Computed values

crystal  symmetry  system  method  result  lab value
wurtzite CdTe  P63mc  (10-10) surface, 4.0 Å film  DFT-PBEsol  theoretical band gap 1.78 eV  CdTe (P63mc): band gap 1.47 eV (film, UV-Vis absorption)
La2Y2Sn2O  I4/mmm  -  DFT-PBEsol  volume 25.9 Å³ per atom  -
VW2CN2  P-6m2  (11-20) surface, 5.7 Å film  DFT-HSE06  density of states within about 0.2 eV of the Fermi level 0.352 states/eV per atom  -
PtSeTe(11-20) surface  P3m1  5.9 Å thick layer  r²SCAN+SOC  work function 5.15 eV  -
La2Ti2O7  C2/m  (110) surface, 11.6 Å film  HISS  ionization potential 7.62 eV  -
NiV2S4  C2/m  (001) surface, 10.4 Å film  vdW-DF2  work function 5.54 eV  -
Mg2Rh(1 1 0) surface  I4/mmm  6.7 Å thick layer  DFT-r2SCAN  density of states within about 0.2 eV of the Fermi level 0.439 states/eV per atom  -
SrLaPt2P2  P-3m1  -  DFT-r2SCAN  density of states within about 0.4 eV of the Fermi level 0.285 states/eV per atom  -